Computed values

Pt2Se3Te (space group P2/m), As substituting for Te, 1 in 4
functional: r2SCAN+rVV10
lattice parameter a: 6.596 Å
cell length b: 3.804 Å
unit-cell parameter c: 10.22 Å
doped-site bond distance d$_{avg}$, averaged over the 3 nearest neighbours: 2.511 Å
per-atom volume change ΔV/V$_{0}$: -2.891 %

Ti2AlC MAX phase (space group P63/mmc), W substituting for Al, 1 in 8
functional: DFT (r2SCAN)
lattice parameter a: 3.038 Å
unit-cell parameter c: 13.74 Å
doped-site bond distance d$_{avg}$, averaged over the 12 nearest neighbours: 2.944 Å
per-atom volume change ΔV/V$_{0}$: -0.938 %

fluorite-type CoSi$_{2}$
functional: DFT (r2SCAN)
lattice parameter a: 5.315 Å
measured: a = 5.365 Å (fluorite, 298 K)

cesium magnesium indium arsenide (CsMgInAs$_{2}$) (space group C2/m)
functional: DFT (r2SCAN)
lattice parameter a: 14.16 Å
cell length b: 4.440 Å
unit-cell parameter c: 10.48 Å
ρ$_{calc}$: 4.297 g cm⁻³
mean nearest-neighbour distance: 2.865 Å
conventional unit cell angle β: 98.29 °

Y$_{4}$CS$_{3}$ (space group I4/mmm)
functional: DFT (r2SCAN)
lattice parameter a: 5.441 Å
unit-cell parameter c: 10.91 Å
ρ$_{calc}$: 4.770 g cm⁻³
mean nearest-neighbour distance: 2.615 Å
shortest interatomic distance: 2.434 Å

GaAl$_{3}$N$_{2}$Sb$_{2}$ (space group Cmm2)
functional: DFT (r2SCAN)
lattice parameter a: 6.246 Å
cell length b: 8.304 Å
unit-cell parameter c: 5.825 Å

Ga$_{5}$Al$_{3}$P$_{2}$As$_{6}$ (space group Pm), Cd replacing Ga ($\mathrm{Cd_{Ga}}$) (site 5 of 5), 1 in 10
functional: DFT (r2SCAN)
lattice parameter a: 6.880 Å
cell length b: 3.998 Å
unit-cell parameter c: 13.27 Å
doped-site bond distance d$_{avg}$, averaged over the 4 nearest neighbours: 2.556 Å
per-atom volume change ΔV/V$_{0}$: 1.308 %

Cr$_{2}$GaC MAX phase, B replacing C ($\mathrm{B_{C}}$), 25% B
functional: DFT-PBEsol
lattice parameter a: 2.840 Å
unit-cell parameter c: 12.40 Å
doped-site bond distance d$_{avg}$, averaged over the 6 nearest neighbours: 1.993 Å
per-atom volume change ΔV/V$_{0}$: 0.779 %

Cd₆SSeTe₄ (space group P3m1), Sb_{Te} (site 3 of 4), 1 in 12
functional: DFT (r2SCAN)
lattice parameter a: 4.490 Å
unit-cell parameter c: 22.22 Å
doped-site bond distance d$_{avg}$, averaged over the 4 nearest neighbours: 2.756 Å
per-atom volume change ΔV/V$_{0}$: -0.265 %

Ta3NbMo2 (space group P4/mmm)
functional: DFT (r2SCAN)
lattice parameter a: 3.229 Å
unit-cell parameter c: 9.841 Å

Na2FeSe2 (space group Ibam)
functional: hybrid DFT (HSE06)
remark: not the ground state
lattice parameter a: 6.746 Å
cell length b: 12.01 Å
unit-cell parameter c: 5.757 Å

fluorite-type PtAl$_{2}$
functional: DFT (r2SCAN)
lattice parameter a: 5.901 Å
measured: a = 5.912 Å (anti-CaF2 type, powder XRD with LaB6 standard)

Cd$_{3}$S$_{2}$Se (space group Pmn2$_{1}$), Zn replacing Cd ($\mathrm{Zn_{Cd}}$) (next to 4 S), 1 in 12
functional: DFT (r2SCAN)
lattice parameter a: 4.184 Å
cell length b: 12.61 Å
unit-cell parameter c: 5.893 Å
doped-site bond distance d$_{avg}$, averaged over the 4 nearest neighbours: 2.376 Å
per-atom volume change ΔV/V$_{0}$: -2.136 %

sudovikovite (PtSe$_{2}$), Bi replacing Pt ($\mathrm{Bi_{Pt}}$), 1 in 9
functional: r2SCAN+D3(BJ)
lattice parameter a: 3.737 Å
unit-cell parameter c: 5.567 Å
doped-site bond distance d$_{avg}$, averaged over the 6 nearest neighbours: 2.776 Å
per-atom volume change ΔV/V$_{0}$: 6.192 %

intermetallic RuPtNi$_{2}$ (space group I-4m2)
functional: DFT (r2SCAN)
lattice parameter a: 3.637 Å
unit-cell parameter c: 7.531 Å
ρ$_{calc}$: 13.79 g cm⁻³
mean nearest-neighbour distance: 2.571 Å
shortest interatomic distance: 2.571 Å

AgAlS2 (space group P3m1)
functional: hybrid DFT (HSE06)
lattice parameter a: 3.519 Å
unit-cell parameter c: 6.858 Å
measured: a = 3.5, c = 6.84 Å (diffraction)

Ba$_{2}$Cu$_{4}$AsSb$_{3}$ (space group C222), P replacing Sb ($\mathrm{P_{Sb}}$) (4-fold site), 1 in 9
functional: DFT (r2SCAN)
lattice parameter a: 6.519 Å
cell length b: 6.526 Å
unit-cell parameter c: 10.50 Å
doped-site bond distance d$_{avg}$, averaged over the 4 nearest neighbours: 2.372 Å
per-atom volume change ΔV/V$_{0}$: -1.866 %

2H-WTe2 (space group P63/mmc), Na substituting for W, 1 in 8
functional: r2SCAN+rVV10
lattice parameter a: 3.552 Å
unit-cell parameter c: 14.56 Å
doped-site bond distance d$_{avg}$, averaged over the 6 nearest neighbours: 2.929 Å
per-atom volume change ΔV/V$_{0}$: 3.201 %

strontium lutetium oxide (Sr$_{3}$Lu$_{4}$O$_{9}$) (space group R3), Y replacing Lu ($\mathrm{Y_{Lu}}$) (site 3 of 4), 1 in 8
functional: hybrid DFT (HSE06)
lattice parameter a: 5.878 Å
unit-cell parameter c: 24.83 Å
doped-site bond distance d$_{avg}$, averaged over the 6 nearest neighbours: 2.313 Å
per-atom volume change ΔV/V$_{0}$: 0.462 %

intermetallic Ti$_{3}$CuAl$_{2}$ (space group P2/m), Ni replacing Cu ($\mathrm{Ni_{Cu}}$), 1 in 4
functional: DFT (r2SCAN)
lattice parameter a: 4.844 Å
cell length b: 5.502 Å
unit-cell parameter c: 6.875 Å
doped-site bond distance d$_{avg}$, averaged over the 12 nearest neighbours: 2.758 Å
per-atom volume change ΔV/V$_{0}$: -0.557 %

intermetallic Ru$_{2}$CoAl$_{3}$ (space group P4/mmm)
functional: DFT-PBEsol
lattice parameter a: 2.934 Å
unit-cell parameter c: 8.784 Å
ρ$_{calc}$: 7.511 g cm⁻³
mean nearest-neighbour distance: 2.528 Å
shortest interatomic distance: 2.502 Å

InGa$_{7}$As$_{2}$Sb$_{6}$ (space group P1)
functional: DFT (r2SCAN)
lattice parameter a: 4.297 Å
cell length b: 7.434 Å
unit-cell parameter c: 14.86 Å

CsAgS3 (space group C2/c)
functional: DFT (r2SCAN)
lattice parameter a: 6.143 Å
cell length b: 13.37 Å
unit-cell parameter c: 7.599 Å

yttrium hafnium nitride (YHf$_{2}$N$_{3}$), (11-20) slab, about 10 Å thick (on the ordered crystal's own axes)
functional: DFT-PBEsol
lattice parameter a: 5.617 Å
cell length b: 8.033 Å
mean nearest-neighbour distance: 2.193 Å
z$_{max}$ − z$_{min}$ of the atomic positions: 8.529 Å